First-principles data

Calculations on CoGa2O4 (cobalt gallate) (Imma, #74) with PBE0 yield a calculated bandgap of 3.36 eV. Experiment gives CoGa2O4 (Fd-3m) an optical gap of 3.55 eV (single crystal, melt-grown bulk, ellipsometry).

Calculations on CdP4 (P21/c) with r2SCAN+D4 yield a V/N of 20.4 Å3/atom. As measured, it has a volume of 20.67 Å³/atom (diffraction).

Calculations on γ-CuI (F-43m) with AM05 yield a rigidity modulus μ of the isotropic aggregate of 17.5 GPa, a polycrystalline Young's modulus E of 46.4 GPa, a polycrystalline Poisson's ratio ν of 0.329, a stiffness matrix element C11 of 58.6 GPa, a stiffness matrix element C12 of 38.4 GPa and a stiffness matrix element C13 of 38.4 GPa. Experiment gives CuI (F-43m) a C11 of 45.1 GPa (sphalerite) and a C12 of 30.7 GPa (sphalerite).

Calculations on rhombohedral cesium germanium tribromide (R3m, #160) (based on the r²SCAN-rVV10 crystal structure) with G₀W₀@PBE yield a calculated minimum vertical gap between the valence and conduction bands of 2.00 eV.

With revPBE+D3, we obtain for Sr(OH)2 (Pnma) a heat of formation of -1.86 eV per atom. Experimentally, it has a formation enthalpy of -959 kJ/mol (298 K).

Calculations on GdPd (Cmcm, #63) with PBE+D3 yield a cell length a of 3.705 Å, a cell parameter along the b axis of 10.562 Å and a lattice parameter c of 4.532 Å. Experimentally, it has a = 3.736, b = 10.55, c = 4.548 Å (diffraction, on the paper's own axes).

With HSEsol, we obtain for CeB4 (cerium tetraboride) (P4/mbm, #127) a heat of formation of -0.64 eV per atom.

Calculations on alpha-zinc silicate with AM05 yield a V/N of 12.5 Å3/atom. Experimentally, it has a volume of 12.46 Å³/atom (diffraction).

With MS2, we obtain for monoclinic violet tungsten oxide a net magnetic moment μ of 0.00 Bohr magnetons per atom.

With vdW-DF3-opt2, we obtain for 2H-molybdenum diselenide (P63/mmc, #194) a cell length a of 3.297 Å and a lattice parameter c of 12.966 Å. In experiments on it, a = 3.292, c = 12.936 Å (X-ray diffraction).

With PBE+D3, we obtain for brannerite-type magnesium metavanadate a heat of formation of -2.44 eV per atom. When it is measured, the formation enthalpy is -526.19 kcal/mol (298 K).

Calculations on Magnéli phase V5O9 with rVV10 yield a net magnetic moment μ of 0.50 Bohr magnetons per atom.